Computed values

r2SCAN gives spinel MgIn2O4 (Fd-3m) a density of 5.90 g/cm³, a formation energy ΔEcp relative to the most competing phases of 39 meV/atom and a cohesive energy of the solid of 4.69 eV per atom.
MPB, on r2SCAN with the gap of HSE06 predicts that monoclinic sodium bismuth tantalum oxide (NaBi5Ta4O18) (Cm) has a minimum pitch between two waveguides at 450 nm of 584 nm.
r2SCAN gives the (211) surface of ScCu2 (I4/mmm) a work function Φ of 3.4 eV.
r2SCAN gives the orthorhombic Ca-Pd-Bi compound Ca2Pd2Bi(001) surface (Immm) a surface energy σ of 0.8 J m⁻².
r2SCAN predicts that LaRh2Si2 (I4/mmm) has a density of 7.56 g/cm³, a formation energy ΔEcp relative to the most competing phases of -61 meV/atom, a cohesive energy of the solid of 5.95 eV per atom and an electronic DOS g(EF) of 0.50 per eV per atom.
r2SCAN's harmonic phonons predicts that tetragonal BeAl2SiN4 (I-42m) has a fixed-lattice zero-point renormalisation (ZPR) of the bandgap using r2SCAN phonons of -395 meV and a ΔEg(300 K) at fixed lattice parameters with r2SCAN phonons of -432 meV.
r2SCAN gives rhombohedral calcium bismuth oxide (CaBiO3) (R3) a net spin moment of 0.0 μ_B/atom.
r2SCAN+rVV10 gives TiTe3 (P21/m) a density of 6.53 g/cm³, a formation energy ΔEcp relative to the most competing phases of 42 meV/atom, a cohesive energy of the solid of 3.66 eV per atom and an electronic DOS g(EF) of 0.34 per eV per atom.
r2SCAN predicts that tetragonal Zn5TeSe4 (I-4) has an atomic volume of 24 Å3/atom.
r2SCAN gives monoclinic UFeGe an atomic volume of 18 Å3/atom.
r2SCAN+U predicts that orthorhombic LiVSiO4 (Cmcm) has a density of 3.66 g/cm³ and a formation energy ΔEcp relative to the most competing phases of 9 meV/atom.
r2SCAN predicts that spinel CuInSnS4 (Imma) has a theoretical energy gap of 0.7 eV. Experiment gives CuInSnS4 (alloy, Fd-3m) a band gap of 1.58 eV (80 K, photoluminescence).
r2SCAN+rVV10 gives rhombohedral gallium aluminum antimonide (GaAl4Sb5) (R3m) an atomic volume of 29 Å3/atom.
HSE06 predicts that orthorhombic AlI3Cl4 (Pmn21) has a theoretical Eg^dir of 2.20 eV and a theoretical SOC-corrected band gap of 2.04 eV.
G0W0@HSE06 with spin-orbit coupling predicts that rock-salt hafnium(IV) carbide has an E_inv (G0W0, negative for inverted bands) of -1.73 eV and a G₀W₀ margin of the topological class of 0.46 eV.
r2SCAN+rVV10 predicts that monoclinic palladium telluride (Pd5Te) (C2/m) has a bulk modulus B0 of 157 GPa.
r2SCANh gives orthorhombic MgTe2O5 (Pbcn) an atomic volume of 14 Å3/atom. In experiments on MgTe2O5 (Pbcn), the volume is 14.44 Å³/atom (295 K, diffraction).
r2SCAN predicts that tetragonal potassium copper selenide (KCu4Se3) (P4/mmm) has a density of 5.67 g/cm³, a formation energy ΔEcp relative to the most competing phases of 13 meV/atom, a cohesive energy of the solid of 3.45 eV per atom and an electronic DOS g(EF) of 0.37 per eV per atom.
r2SCAN+rVV10 predicts that AgCuZnSnTe4 (I-4) has a modulus of elasticity in tension of 52 GPa.
derived from displacements and Berry phases for the dielectric response (r2SCAN+U) predicts that monoclinic strontium iron aluminum oxide (Sr2FeAl3O8) (P21) has an average frequency of the IR-active modes of 132 cm⁻¹.
r2SCAN+U gives monoclinic iron vanadium oxide (FeV2O6) (C2/c) a shear modulus G of 18 GPa and a modulus of elasticity in tension of 49 GPa.
the Boltzmann equation for a metal (r2SCAN, scaled by Ziman's formula, with PBEsol's spin-orbit correction) gives orthorhombic Sc-Ga-Sn compound Sc2GaSn3 (Amm2) (spin-orbit: if heavy) a phonon contribution to the resistivity at 77 K from Ziman's formula with the r2SCAN functional and any spin-orbit coupling (SOC) correction of 4.72 micro-ohm cm.
PBEsol gives monoclinic zirconium tantalum carbide (ZrTa5C5) (C2/m) a shear modulus G of 183 GPa and a modulus of elasticity in tension of 453 GPa.
Meep, on r2SCAN gives orthorhombic Sr-Cu compound Sr3Cu4 (Cmcm) an extinction ratio of the wire-grid polariser at a wavelength of 193 nm of 1.1 dB and a transmittance of the wire-grid polariser at a wavelength of 193 nm of 14 %.
the Bethe-Salpeter equation for an X-ray absorption spectrum (on r2SCAN's bands) predicts that monoclinic SVPO (C2/m) (remark: at one of O's 5 sites) has a σ_abs at the first O K-edge XAS peak (BSE) of 0.59 Mb.
r2SCAN gives Ni2Zn2Ge (P-3m1) a shear modulus G of 61 GPa and a modulus of elasticity in tension of 161 GPa.
Eliashberg theory (on r2SCAN's linear response, with PBEsol's spin-orbit correction) gives Sr2Pd3Sb4 (I4/mmm) a clean-limit coherence length (r2SCAN, with any SOC correction) of 402 nm, a λ⟨ω²⟩ (r2SCAN, with any SOC correction) of 61 meV² and an Allen-Dynes logarithmic average frequency ωln (r2SCAN, any SOC correction included) of 6.4 meV.
HSE06 predicts that monoclinic Cu2CdSiTe2S2 (C2) has a heat of formation of -0.4 eV per atom.
r2SCAN gives monoclinic GaAlO3 a density of 4.80 g/cm³, a formation energy ΔEcp relative to the most competing phases of 26 meV/atom and a cohesive energy of the solid of 5.66 eV per atom.
r2SCAN predicts that orthorhombic potassium triiodomercurate(II) (Pna21) has an optical permittivity ε_opt of 4.10.
HSE06 gives Ca3Ga2Ge4O14 (C2) a heat of formation of -2.2 eV per atom.
vdW-DF-cx predicts that orthorhombic barium calcium silicide (BaCaSi) (Pnma) has a density of 3.58 g/cm³ and a formation energy ΔEcp relative to the most competing phases of -30 meV/atom.